First-principles data

Ba2Sr2O3 (Cmm2)
functional: LDA
highest Gamma-point phonon wavenumber of the calculated cell: 367.0 cm-1

VNi (P21/m), under uniaxial strain of +0.8% in the [010] direction
functional: r2SCAN
cell volume per atom: 11.7 Å3/atom

MgHgS2 (I41/amd)
functional: LDA
remark: doubtful: it includes the strain energy of another functional's geometry
ΔEf: -0.96 eV atom⁻¹

MoRh2Al (P4/mmm)
functional: r2SCAN+rVV10
remark: doubtful: the average over energy may be far from the value at the Fermi level itself, and can even change the other way
density of states within about 0.2 eV of the Fermi energy: 0.330 states/eV per atom
average Fermi velocity: 5.839 10⁵ m/s

LuAuSSe (R-3m)
functional: r2SCANh
computed direct band gap: 1.950 eV

CsBiS2 (R-3m)
functional: HSE06
cell volume per atom: 30.5 Å3/atom

RbGaGeBr6 (P312)
functional: LAK
remark: doubtful
direction-averaged hole mass mh (harmonic mean): 4.986 m₀

InAsS4 (I-4)
functional: PBEsol
effective mass of electrons: 0.77 m₀

Y2Ni2Te (P-6m2)
functional: PBEsol+DMFT
largest local d moment surviving at long times in the paramagnet: 0.112 Bohr magnetons
max. d-shell μ_inst: 1.010 Bohr magnetons
quasiparticle mass renormalization: 1.227

GaAl2N3 (I4/mmm), (001) in-plane biaxial strain of -0.8%
functional: ωB97X
computed direct band gap: 10.15 eV
expt.: GaAl2N3 (alloy, P63mc): band gap = 4.87 eV (film, optical transmittance and reflectance)

Cu2CdSiSTe2Se (Cm)
functional: HSE06
D_calc: 5.365 g/cm^3
⟨dNN⟩: 2.373 Å
unit-cell parameter a: 8.278 Å
b: 8.424 Å
lattice parameter c: 6.955 Å
β (conventional cell): 126.0 degrees

Cu2SiTe3 (Imm2)
functional: HSE06
density of states within about 0.2 eV of the Fermi energy: 0.043 states/eV per atom

Y2Cu2Sn (Cmmm)
functional: PBEsol
cell volume per atom: 20.5 Å3/atom

Al2Si2O7 (C2/m)
functional: DD-RSH-CAM
computed energy gap: 9.73 eV

Y2ScRh3 (P4/mmm)
functional: PET-OMAD-S (machine-learned potential)
cell volume per atom: 18.2 Å3/atom

InAlN2 (R3m), under biaxial strain of +3% in the (10-10) plane, other dimensions fixed
functional: evGW0@r2SCAN
computed energy gap: 1.57 eV
expt.: Al0.5In0.5N (alloy, wurtzite, P63mc): optical gap = 2.56 eV (film, sputtered on sapphire, degenerate n-type 10^20-10^21 cm-3, Burstein-Moss shifted)

SrCaMg4Zn2Sn2 (Amm2)
functional: PBEsol
density of states within about 0.2 eV of the Fermi energy: 0.394 states/eV per atom
Hill shear modulus: 25.95 GPa
Young's modulus E in the Hill approximation: 64.87 GPa
Poisson's ratio (Voigt–Reuss–Hill average): 0.250
longitudinal wave speed cL in a polycrystal: 4.404 km/s
transverse acoustic velocity vT in polycrystalline form: 2.542 km/s

HfPdGe (F-43m)
functional: LDA
compression modulus: 161 GPa

V2Al (Cmcm)
functional: PBEsol
lowest ω_opt(Γ) (< 0 if imaginary): 159.8 cm-1

V2MoAu (P4/nmm)
functional: PBEsol
ρ(300 K): 24.7 μΩ·cm

beta-magnesium silicide, (110) in-plane biaxial strain of +3%
functional: PBEsol+D3(BJ)
remark: without LO-TO splitting
top zone-centre optical mode: 296 cm-1
expt.: unstrained Mg2Si (Fm-3m): highest zone-centre phonon = 267 cm⁻¹ (at 300 K)

K2Na2OSe (P4mm), (100) in-plane biaxial strain of +0.8%
functional: vdW-DF-cx
cell volume per atom: 23.0 Å3/atom

LaMo2Si2C (P4/mmm)
functional: LDA
cell volume per atom: 15.8 Å3/atom

MgAgZn2 (I-4m2)
functional: HSE06
computed energy gap: 0.00 eV